First-principles data

zircon-type BNbO4, (110) surface, film thickness 6.5 Å
functional: HSE06@PBE
computed band gap: 4.8 eV

orthorhombic InS
functional: PET-MAD-S 1.6 (machine-learned potential)
volume: 25 Å³/atom
observed: volume = 23.29 Å³/atom (diffraction)

ScBe5 (P6/mmm, no. 191), neutral vacant Be site (Va_Be) (6-fold site), 36 atoms per supercell
functional: r2SCAN
mean outward shift of the defect site's first shell of neighbours: 0.010 Å
largest shift of a host atom: 0.147 Å

HfGeO4 (I41/a), (001) surface, 7.8 Å film
functional: PBEsol
surface energy: 1.1 J/m2

Ga2Li3 (R-3m, no. 166), Cu substituting for Ga (Cu_Ga), sublattice concentration 1/14
functional: PBE
remark: doubtful: it includes the strain energy of another functional's geometry
substitution energy: 0.6 eV

BiIn2Pd2 (P3m1, no. 156), Pb substituting for In (Pb_In) (site 4 of 4), 8.33% Pb doping
functional: r2SCAN+rVV10
density of states within about 0.4 eV of the Fermi level: 0.392 states/eV per atom

Al6Ag2NiPt (Cm, no. 8), Si substituting for Al (Si_Al) (next to 3 Ag, 6 Al, 1 Ni and 1 Pt), 16.7% Si doping
functional: PBE
density of states within about 0.4 eV of the Fermi level: 0.261 states/eV per atom

Pb3CaI8 (P-3m1, no. 164)
functional: r2SCAN+rVV10
formation energy: -1.3 eV/atom

Zn5MgO6 (R3, no. 146), neutral vacant O site (Va_O) (site 3 of 4), 24-atom cell, μ_i = μ_i(pure element)
functional: PBE
formation energy: 3.8 eV

ordered In0.2Ga0.4Al0.4As (R3m, no. 160), Si substituting for Ga (Si_Ga) (site 1 of 2), 25% Si doping
functional: LDA
lattice constant a: 4.066 Å
lattice constant c: 48.88 Å
mean distance from the doped site to its 4 nearest neighbours: 2.408 Å
change in volume per atom: 0.094 %

ordered Sn0.125Ge0.875 (P3m1, no. 156), neutral vacant Ge site (Va_Ge) (site 1 of 7), 32 atoms per supercell
functional: r2SCAN
mean outward shift of the defect site's first shell of neighbours: -0.225 Å
largest shift of a host atom: 0.256 Å

Cu5Au, film, in (001) orientation,, approximately 13 Å thick, {111} in cubic notation
functional: WC
density of states within about 0.2 eV of the Fermi level: 0.308 states/eV per atom

CsI, film, in (001) orientation,, around 8 Å in thickness
functional: PBE
ionization energy: 5.5 eV

TaKO3 (P4/mmm, no. 123), neutral vacant O site (Va_O) (site 1 of 2), 30-atom supercell at -1% (001) epitaxial strain
functional: HSE03
remark: doubtful
net spin moment of the cell: 0.500 μB
largest spin moment on one atom: 0.087 μB

Pd3P (Pnma, no. 62), (010) surface, film thickness 11.1 Å
functional: LDA
remark: doubtful: it includes the strain energy of another functional's geometry
surface energy: 1.8 J/m2

Re2HfS3Se3, two-dimensional (2D) nanosheet
functional: MACE-MPA-0 (machine-learned potential)
remark: doubtful: the cell and its end members may not have kept one structure
energy of mixing from HfSSe and ReSSe as such sheets: -45.69 meV/atom

TiO2 (Pnma, no. 62), (010) surface, film thickness 5.7 Å
functional: HSE06
electron affinity: 3.9 eV
observed: TiO2 (phase not stated): electron affinity = 4.1 eV (from conduction band minimum versus vacuum)

FeTi (R-3m, no. 166)
functional: WC
density of states within about 0.4 eV of the Fermi level: 0.388 states/eV per atom

Bi3SbTe6 (Cm, no. 8), two-dimensional (2D) nanosheet, 2-layer
functional: PBE+D3
remark: doubtful
electron affinity: 4.5 eV

Na3BiO4 (P2/c), Ge substituting for Bi, 1 in 4
functional: PBEsol
substitution energy: -0.7 eV

Zn3CdSO3 (Pm, no. 6)
functional: PBEsol
formation energy: -1.1 eV/atom

ordered AlP0.25As0.5Sb0.25 (Cm, no. 8), (010) surface, film thickness 10.2 Å
functional: HSE06
computed smallest direct gap: 1.518 eV

monoclinic CrCl3, two-dimensional (2D) nanosheet, 2-layer
functional: rev-vdW-DF2
electron affinity: 5.1 eV

MgGeO3 ilmenite
functional: rigid-ion Morse (force field)
volume: 10 Å³/atom
observed: volume = 9.67 Å³/atom (diffraction)

WMoSe4 (Pmmn), sheet, 1 layer
functional: PBE+D3(BJ)
electron affinity: 3.7 eV

Cu2SeSO8 (Amm2, no. 38)
functional: PBE
remark: doubtful: it includes the strain energy of another functional's geometry
energy of mixing from CuSeO4 and CuSO4 in the Cmcm structure: 5.046 meV/atom

Al5Cu2Ni2Ir (Cm, no. 8)
functional: MACE-MPA-0 (machine-learned potential)
shear modulus (Hill average): 69.52 GPa
Young's modulus (Hill average): 176.3 GPa
Poisson's ratio (Hill average): 0.268
longitudinal speed of sound in a polycrystal: 5.696 km/s
transverse speed of sound in a polycrystal: 3.207 km/s
elastic Debye temperature: 440.3 K

TaBiN2S (P-6m2, no. 187), Cd substituting for Bi (Cd_Bi), sublattice concentration 1/6
functional: r2SCAN
density of states within about 0.4 eV of the Fermi level: 0.179 states/eV per atom

AgCl (P63mc), (10-10) surface, 14.5 Å film
functional: PBE
electron affinity: 4.9 eV
observed: AgCl (Fm-3m): electron affinity = 3 eV

ordered Hf0.5Ti0.5C (P4/mmm, no. 123)
functional: PBEsol
elastic constant C13: 105.6 GPa
elastic constant C33: 539.2 GPa
elastic constant C44: 167.3 GPa
Poisson's ratio (Hill average): 0.204
longitudinal speed of sound in a polycrystal: 7.296 km/s
transverse speed of sound in a polycrystal: 4.447 km/s

TaBiS4 (Cm, no. 8), two-dimensional (2D) nanosheet, 2-layer
functional: PBE+D3(BJ)
mean distance to the nearest neighbour: 2.496 Å
height between the outermost atoms: 9.225 Å

SbAs (C2/m, no. 12)
functional: PBE
density of states within about 0.4 eV of the Fermi level: 0.171 states/eV per atom